MACE-MPA-0 (machine-learned potential) predicts that orthorhombic LaGeNO₂ (space group Pmma, orthorhombic) has a volume of 12 Å^3/atom.
PW91 predicts that hexagonal AlN (space group P6̄m2, hexagonal) (at a pressure of 3 GPa) has a volume of 9 Å^3/atom. As measured, AlN (P63mc) at ambient pressure has a volume of 10.43 Å³/atom (diffraction).
PET-OMat-S (machine-learned potential) predicts that trigonal GeSi₁₄C (space group P3m1, trigonal) (uniaxially strained by +1.6% along [112̄0]) has a volume of 20 Å^3/atom.
PET-MAD-S 1.6 (machine-learned potential) gives C (space group Fd-3m) (+3.6% biaxial strain in the (001) plane) a volume of 6 Å^3/atom. Experimentally, unstrained C (Fd-3m) has a volume of 5.67 Å³/atom (313 K, diffraction).
PET-OMAD-S (machine-learned potential) gives rhombohedral TiNb (space group R3̄m, rhombohedral) a volume of 17 Å^3/atom.
PBE predicts that triclinic Na₇LiB₄O₁₀ (space group P1, triclinic) ((001) in-plane biaxial strain of -2%) has a volume of 11 Å^3/atom.
PBE predicts that tetragonal LaSiGeTaO₈ (space group I4̄m2, tetragonal) ((100) in-plane biaxial strain of +0.75%) has a volume of 13 Å^3/atom.
PBE gives orthorhombic TaTi₃Si₄ (space group Pmmm, orthorhombic) ((001) in-plane biaxial strain of -0.8%) a volume of 15 Å^3/atom.
MACE-MPA-0+D3(BJ) (machine-learned potential) gives orthorhombic Hf₃ZrO₈ (space group Pmm2, orthorhombic) (at a pressure of 4 GPa) a volume of 11 Å^3/atom.
MACE-MPA-0 (machine-learned potential) predicts that Y3LaO6 (space group R3) has a volume of 16 Å^3/atom.
r²SCAN predicts that rhombohedral K₄ZnP₂ (space group R3̄m, rhombohedral) has a volume of 34 Å^3/atom. Measurements on it find a volume of 34.53 Å³/atom (diffraction).
PBE+D3(BJ) gives GaAlPSb (space group P3m1) (+2% biaxial strain in the (0001) plane) a volume of 25 Å^3/atom.
r²SCAN predicts that trigonal Al₂NP (space group P3m1, trigonal) has a volume of 15 Å^3/atom.
PBE predicts that monoclinic ZrSi₃O₈ (space group C2/m, monoclinic) has a volume of 9 Å^3/atom.
LDA gives Ga5AlN6 (space group P31m) a volume of 11 Å^3/atom.
PET-MAD-S 1.6 (machine-learned potential) gives Sr2SnS4 (space group Ama2) a volume of 27 Å^3/atom. When Sr2SnS4 (Ama2) is measured, the volume is 26.61 Å³/atom (diffraction).
PBE+D3 predicts that CuPt-ordered In₂AsSb has a volume of 33 Å^3/atom.
PBE+D3(BJ) predicts that hexagonal ReSSe (space group P6̄m2, hexagonal) has a volume of 18 Å^3/atom.
r²SCAN predicts that delafossite AgGaO₂ (space group R3̄m, rhombohedral) has a volume of 12 Å^3/atom. When AgGaO2 (Pna21) is measured, the volume is 13.59 Å³/atom (293 K, diffraction).
PBEsol predicts that tetragonal Sn₂SSe (space group P4/mmm, tetragonal) has a volume of 25 Å^3/atom.
MACE-MPA-0 (machine-learned potential) gives trigonal Li₂FeO₂ (space group P3̄m1, trigonal) a volume of 9 Å^3/atom.
r²SCAN+rVV10 gives TlBiSe2 (space group R-3m) (+1% biaxial strain in the (0001) plane) a volume of 30 Å^3/atom.
PBE gives tetragonal LaLuAl₂O₆ (space group I4̄2m, tetragonal) ((001) in-plane biaxial strain of +2%) a volume of 11 Å^3/atom.
PBEsol predicts that trigonal Cd₅HgSe₆ (space group P3̄m1, trigonal) (at a pressure of 0.5 GPa) has a volume of 22 Å^3/atom.
MACE-MPA-0 (machine-learned potential) predicts that rhombohedral GaAlO₃ (space group R3̄, rhombohedral) ((101̄0) in-plane biaxial strain of +1.2%) has a volume of 9 Å^3/atom.
PBE predicts that hexagonal Ir₂Cu₃Al₃ (space group P6̄m2, hexagonal) (at a pressure of 2 GPa) has a volume of 15 Å^3/atom.
PBEsol predicts that cubic HgFeAl₄Se₈ (space group F4̄3m, cubic) ((001) in-plane biaxial strain of +0.75%) has a volume of 22 Å^3/atom.
r²SCAN+D3(BJ)-ATM+SOC gives Li2ZrTeO6 (space group R3) a volume of 11 Å^3/atom. In the lab, it shows a volume of 10.69 Å³/atom (diffraction).
PBEsol gives orthorhombic AgCu₂Sn (space group Pmn2₁, orthorhombic) ((001) in-plane biaxial strain of -1%) a volume of 15 Å^3/atom.
PBEsol gives tetragonal Mg₂SnSiN₄ (space group I4̄, tetragonal) ((100) in-plane biaxial strain of +1.5%) a volume of 12 Å^3/atom.
PET-MAD-S 1.6+D3(BJ) (machine-learned potential) gives trigonal In₂AlP₃ (space group P3m1, trigonal) (uniaxially strained by -0.8% along [0001]) a volume of 23 Å^3/atom.
r²SCAN gives cubic Ge₃As₄ (space group I4̄3d, cubic) a volume of 23 Å^3/atom.